{"compound": "InGa3AlP5", "space_group": "R3m", "system": "+1.5% biaxial strain in the (0001) plane", "method": "r²SCAN", "computed Eg [eV]": 1.45}
{"compound": "HfSn3S8", "space_group": "R-3m, no. 166", "system": "-1% strain applied along the [1-100] axis", "method": "PBE", "electron band mass [m_0]": 0.42}
{"compound": "GeSiO4", "space_group": "Cmmm", "system": "-1.6% uniaxial strain along [100]", "method": "PBEsol", "electron band mass [m_0]": 0.35}
{"compound": "α-PbO2-type SnO2", "space_group": "Pbcn", "system": "-2% biaxial strain in the (010) plane", "method": "LDA", "strain energy Es [meV per atom]": 8.984, "average in-plane stress (tensile positive) [GPa]": -6.102}
{"compound": "ordered Hf0.5Ti0.5N", "space_group": "P-6m2, no. 187", "method": "PBEsol+SOC", "remark": "doubtful", "Fermi-surface average of vF [10⁵ m/s]": 4.109}
{"compound": "AlCu", "space_group": "P4/mmm, no. 123", "system": "-2.25% strain applied along the [110] axis", "method": "PET-OMat-S (machine-learned potential)", "V/N [A^3/atom]": 13.3, "expt.": "unstrained AlCu (C2/m): volume 14.03 Å³/atom (diffraction)"}
{"compound": "Mo2SSe3", "space_group": "P-6m2", "method": "HSE06@PBE", "computed Eg [eV]": 0.83}
{"compound": "CuSnO2", "space_group": "P4mm", "system": "+1.5% uniaxial strain along [001]", "method": "PBE+D3(BJ)", "V/N [A^3/atom]": 15.3}
{"compound": "NiNbSi2", "space_group": "Pmmm", "method": "PBE", "computed Eg [eV]": 0.00}
{"compound": "SnGe2SeTe2", "space_group": "P-3m1", "method": "LDA", "electronic DOS in a window of about ±0.2 eV centered on the Fermi energy [states/eV per atom]": 0.033}
{"compound": "Ir2TlPb2", "space_group": "P-3m1, no. 164", "system": "+1.2% strain applied along the [0001] axis", "method": "r²SCAN", "total DOS at the Fermi energy [states/eV per atom]": 0.318}
{"compound": "PbHfO3", "space_group": "P4mm, no. 99", "method": "HSEsol", "computed Eg [eV]": 3.19, "expt.": "PbHfO3 (perovskite, Pbam): band gap 3.4 eV (optical measurement)"}